{"formula": "NbWS2Se2", "case": "sheet, -1.5% biaxial strain in its plane", "xc": "GFN1-xTB (tight binding)", "density of states within about 0.2 eV of the Fermi level [states/eV per atom]": 0.700, "energy relative to the unstrained cell [meV/atom]": 3.812, "mean in-plane stress, positive in tension [N/m]": -1.483}
{"formula": "NiAs-type CrTe", "sg": "P63/mmc", "xc": "PBE", "remark": "not the ground state", "density of states within about 0.2 eV of the Fermi level [states/eV per atom]": 1.233, "mean Fermi velocity [10⁵ m/s]": 2.944, "largest spin moment on one atom [μB]": 3.349, "experimental value": "ordered moment 2.45 μB (NiAs type, for Cr)"}
{"formula": "PtInPb", "sg": "Imma, No. 74", "case": "on the lattice of PtCdPb", "xc": "SCAN", "density of states within about 0.2 eV of the Fermi level [states/eV per atom]": 0.259}
{"formula": "CrFeAl2Ge2", "sg": "P-4m2, No. 115", "case": "+3% biaxial strain in the (100) plane", "xc": "PBE", "density of states within about 0.2 eV of the Fermi level [states/eV per atom]": 0.468, "spin polarisation near the Fermi level [%]": -39.53, "largest spin moment on one atom [μB]": 1.750}
{"formula": "Na2H", "sg": "P-3m1, No. 164", "xc": "PBE", "density of states within about 0.2 eV of the Fermi level [states/eV per atom]": 0.171, "mean Fermi velocity [10⁵ m/s]": 7.716}
{"formula": "cubic SrNbO3", "xc": "PBEsol", "density of states within about 0.2 eV of the Fermi level [states/eV per atom]": 0.233, "shear modulus (Hill average) [GPa]": 86.25, "Young's modulus (Hill average) [GPa]": 224.6, "elastic constant C11 [GPa]": 373.6, "elastic constant C12 [GPa]": 96.55, "elastic constant C44 [GPa]": 62.18}
{"formula": "Ag", "xc": "PBE", "density of states within about 0.2 eV of the Fermi level [states/eV per atom]": 0.275, "mean Fermi velocity [10⁵ m/s]": 13.94}
{"formula": "TiSe2", "case": "sheet, +1.5% biaxial strain in its plane", "xc": "PBEsol", "density of states within about 0.2 eV of the Fermi level [states/eV per atom]": 0.276, "energy relative to the unstrained cell [meV/atom]": 3.327, "mean in-plane stress, positive in tension [N/m]": 1.004}
{"formula": "FeCoNiAl", "sg": "P4mm, No. 99", "case": "+3% shear strain between [100] and [001]", "xc": "LDA", "density of states within about 0.2 eV of the Fermi level [states/eV per atom]": 0.871, "mean Fermi velocity [10⁵ m/s]": 2.480, "spin polarisation near the Fermi level [%]": -58.29, "largest spin moment on one atom [μB]": 2.912}
{"formula": "LaAg", "sg": "Pm-3m, No. 221", "xc": "r²SCAN", "density of states within about 0.2 eV of the Fermi level [states/eV per atom]": 0.851, "mean Fermi velocity [10⁵ m/s]": 5.297}
{"formula": "ordered Zr0.5Ti0.5N", "sg": "P4/mmm, No. 123", "xc": "PBE", "density of states within about 0.2 eV of the Fermi level [states/eV per atom]": 0.426, "mean Fermi velocity [10⁵ m/s]": 7.180, "energy relative to the C2/m structure [meV/atom]": 23.79}
{"formula": "AgY2Ge2", "sg": "P4/mbm, No. 127", "case": "+2% biaxial strain in the (100) plane, other dimensions held", "xc": "r²SCAN", "remark": "doubtful: the average over energy may be far from the value at the Fermi level itself, and can even change the other way", "density of states within about 0.2 eV of the Fermi level [states/eV per atom]": 0.466}
{"formula": "LaTiO3", "sg": "P3m1, No. 156", "xc": "PBE", "density of states within about 0.2 eV of the Fermi level [states/eV per atom]": 0.475, "spin polarisation near the Fermi level [%]": 96.90, "largest spin moment on one atom [μB]": 0.777, "experimental value": "LaTiO3 (orthorhombic perovskite, GdFeO3-type, Pnma): ordered moment 0.57 μB (for Ti, neutron powder diffraction)"}
{"formula": "PbSbO3", "sg": "Pm-3m, No. 221", "xc": "SCAN", "density of states within about 0.2 eV of the Fermi level [states/eV per atom]": 0.153}
{"formula": "Nb", "xc": "WC", "density of states within about 0.2 eV of the Fermi level [states/eV per atom]": 1.504, "mean Fermi velocity [10⁵ m/s]": 5.658}
{"formula": "FeCoNi2B2", "sg": "Fmm2, No. 42", "case": "+0.75% shear strain between [100] and [010]", "xc": "PBE", "density of states within about 0.2 eV of the Fermi level [states/eV per atom]": 0.916, "spin polarisation near the Fermi level [%]": -38.84, "largest spin moment on one atom [μB]": 2.058, "energy relative to the unstrained cell [meV/atom]": 0.164, "shear stress [GPa]": 0.806}